Calculated properties

formula & space group & case & method & result & expt. \\
\hline
GaBAs2 & R3m & +1.5% uniaxial strain along [0001] & GGA-PBEsol & a 3.680 angstrom; unit-cell edge length c 18.76 angstrom; theoretical density 5.218 g/cm^3; mean NN distance 2.187 angstrom; minimum first-shell coordination distance d_min of B 2.080 angstrom; longest B bond length in the first coordination shell 2.223 angstrom & - \\
HfTaVC2 & R3m & on the lattice of TiTaVC2 & r2SCAN meta-GGA & ρλ figure of merit for c-axis transport 26.28 10⁻¹⁶ Ω m² & - \\
Ti2VB6 & R-3m & - & GGA-PBEsol & mean atomic volume 8.1 Å3/atom & - \\
Sc-Ni-Sn compound ScNi2Sn & Fm-3m & using the ScPd2Sn cell parameters & GGA-PBEsol & magnetic moment 0.00 μB per atom & - \\
Li & Fm-3m & - & GGA-PBE & mean atomic volume 20.3 Å3/atom & volume 21.35 Å³/atom (diffraction) \\
scandium aluminum nitride (ScAlN2) & P-4m2 & - & GW (G₀W₀@PBE) & theoretical lowest direct bandgap 4.158 eV & - \\
Ca-Cd compound CaCd2 & P6/mmm & - & GGA-PBEsol & formation energy per atom -0.34 eV per atom & - \\
Sr-Al-Ga compound SrAl2Ga2 & P-3m1 & - & GGA-PBE & formation energy per atom -0.17 eV per atom & - \\
Pd & - & pressurized to 10 GPa & r2SCAN meta-GGA & dimensionless electron–phonon coupling λel-ph 0.354; electron mean free path at 300 K 8.961 nm & - \\
Pt-Al compound Pt2Al3 & P-3m1 & pressurized to 20 GPa & GGA-PBEsol & ρab (phonon-limited, 300 K) 4.158 micro-ohm cm; c-axis resistivity due to electron-phonon scattering at 300 K 7.131 micro-ohm cm; dimensionless electron–phonon coupling λel-ph 0.145; electron mean free path at 300 K 35.98 nm & - \\
W-Ir-Cu compound WIr2Cu & P4/mmm & - & r2SCAN meta-GGA & theoretical Eg 0.00 eV & - \\
B1 NaF & - & -3% [110] uniaxial strain & PBE0@PBE & theoretical Eg 9.30 eV & unstrained NaF (Fm-3m): band gap 11.5 eV \\
ScB3N4 & P-43m & - & GGA-PBE & hole effective mass (harmonic mean over directions) 1.682 m_0 & - \\
LiAlSi & F-43m & -2% biaxial strain in the (110) plane & PBEsol+D3(BJ) & lowest Γ-point phonon frequency excluding acoustic modes (imaginary reported as negative) 367.0 1/cm & - \\
silver scandium sulfide (AgScS2) & R-3m & - & GGA-PBEsol & theoretical lowest direct bandgap 1.578 eV & - \\
4H-Ag & - & pressurized to 2.5 GPa & GGA-PBEsol & in-plane ρ0 × λ (⊥ c) 8.356 10⁻¹⁶ Ω m²; ρλ figure of merit for c-axis transport 8.664 10⁻¹⁶ Ω m² & - \\
YAl2 & Fd-3m & - & DFT-LDA & mean atomic volume 19.3 Å3/atom & - \\
gallium aluminum phosphide (Ga3AlP4) & P3m1 & - & GGA-PBEsol & bulk modulus B0 85 GPa & - \\
calcium magnesium nitride (CaMg2N2) & P-3m1 & - & r2SCAN meta-GGA & hole effective mass (harmonic mean over directions) 0.583 m_0 & - \\
AlBP2 & R3m & - & GGA-PBEsol & Voigt–Reuss–Hill shear modulus 71.72 GPa; Young's modulus (Voigt–Reuss–Hill average) 176.2 GPa; stiffness matrix element C11 197.1 GPa; stiffness matrix element C12 48.12 GPa; stiffness matrix element C13 53.02 GPa & - \\
AlB2-type ZrB2 & - & pressurized to 5 GPa & r2SCAN meta-GGA & N(E) within ~0.2 eV of EF 0.098 states/eV per atom & - \\
zirconium titanium oxide (Zr3TiO8) & C222 & - & GGA-PBEsol & Voigt–Reuss–Hill shear modulus 40.98 GPa; Young's modulus (Voigt–Reuss–Hill average) 114.5 GPa; highest Γ-point phonon frequency of the simulation cell 809.6 1/cm; ΔH_mix relative to TiO2 (I41/amd) and ZrO2 (I41/amd) 19.48 meV atom⁻¹; ν (Hill average) 0.397; polycrystalline P-wave velocity 7.216 km/s & - \\
cubic HgTe & F-43m & - & GGA-PBEsol & Voigt–Reuss–Hill shear modulus 14.26 GPa; Young's modulus (Voigt–Reuss–Hill average) 38.42 GPa; stiffness matrix element C11 52.55 GPa; stiffness matrix element C12 36.56 GPa; stiffness matrix element C44 21.00 GPa; ν (Hill average) 0.347 & shear modulus 14.7 GPa, Young's modulus 39.4 GPa (290 K, Hill average from single-crystal stiffnesses), C11 54.8 GPa (zincblende, 290 K), C12 38.1 GPa (zincblende, 290 K), C44 20.4 GPa (single crystal, 290 K), Poisson's ratio 0.344 (isotropic average of measured elastic constants) \\
B2NAs & P-4m2 & ε_biax = +2% in the (001) plane & GGA-PBEsol & mean atomic volume 9.8 Å3/atom & - \\
SrFI & P4/nmm & - & GGA-PBEsol & mean atomic volume 26.2 Å3/atom & - \\
GaBP2 & P3m1 & - & r2SCAN meta-GGA & theoretical lowest direct bandgap 1.323 eV & - \\
Ru-Cu compound RuCu & P-6m2 & - & GGA-PBEsol & N(E) within ~0.2 eV of EF 1.228 states/eV per atom; ⟨vF⟩ 3.709 10⁵ m/s; isotropically averaged Drude plasma energy 7.285 eV; basal-plane Drude plasma energy ħω_p 7.866 eV; ωp ∥ c 5.955 eV; direction-averaged resistivity scaling figure of merit (ρ0λ) 4.596 10⁻¹⁶ Ω m² & - \\
Ir-Cu-Al compound IrCuAl & P3m1 & - & SevenNet-0 (machine-learned potential) & bulk modulus B0 197 GPa & - \\
barium calcium antimonide (BaCa2Sb2) & P-3m1 & - & GLLB-SC & electron effective mass m* 0.53 m_0 & - \\
indium gallium nitride (InGaN2) & R-3m & - & GGA-PBEsol & Voigt–Reuss–Hill shear modulus 91.38 GPa; Young's modulus (Voigt–Reuss–Hill average) 237.8 GPa; stiffness matrix element C11 328.6 GPa; stiffness matrix element C12 168.9 GPa; stiffness matrix element C13 96.74 GPa & - \\
wurtzite BN & - & pressurized to 4 GPa & GW (G₀W₀@PBE) & theoretical lowest direct bandgap 10.30 eV & BN (hexagonal (layered), P63/mmc): smallest direct gap 6.42 eV (film, 300 K, photocurrent excitation spectroscopy) \\
cubic Na2S & - & ε_biax = +2% in the (001) plane & PBEsol on HSE06 bands+SOC & 300 K electron mobility averaged over x, y and z 77.62 cm²/(V s); electron mobility at 300 K averaged over directions in the strained plane 77.71 cm²/(V s); electron mobility μe normal to the strain plane at 300 K 77.44 cm²/(V s) & - \\